First-principles data

## monoclinic InGaO3 [C2/m, #12]
HSE06@PBE results
calculated minimum direct band gap: 3.420 eV
measured: band gap = 3.3 eV (β-Ga2O3 type, approximate)

## trigonal TaWSSe3 [P3m1, #156], neutral native Se interstitial, supercell size: 24 atoms
PBE+D3(BJ) results
density of states N(E) averaged over approximately EF ± 0.4 eV: 0.156 states/eV per atom

## monoclinic YNbO4(001) slab [P2/c, #13], slab thickness = 5.3 Å
HSE06@PBE results
calculated band gap: 6.04 eV
measured: bulk YNbO4 (C2/c): band gap = 4.1 eV (powder, absorption edge and luminescence excitation)

## tetragonal Hf2SnSiO8 [I-4m2, #119]
MACE-MPA-0+D3(BJ) (machine-learned potential) results
remark: doubtful: the cell and its end members may not have kept one structure
E_mix (ref. HfSiO4 and HfSnO4, both I41/amd): 25.33 meV/atom

## GeP3 [R-3m], (10-11) surface, 15.4 Å film
DFT-PBEsol results
work function φ: 4.47 eV

## trigonal YAlInN3(11-20) slab [P3m1, #156], slab thickness = 9.7 Å
DFT-r2SCAN results
ionisation energy: 3.86 eV

## Ba2S3 [I41md], (110) surface, 8.6 Å film
PBE+D3(BJ) results
calculated minimum direct band gap: 2.150 eV

## ScTiCN [R3m], (11-20) surface, 7.8 Å film
DFT-PBE results
mean nearest-neighbour distance: 2.086 Å
slab thickness between the outermost nuclei: 6.334 Å
minimum interatomic distance: 2.002 Å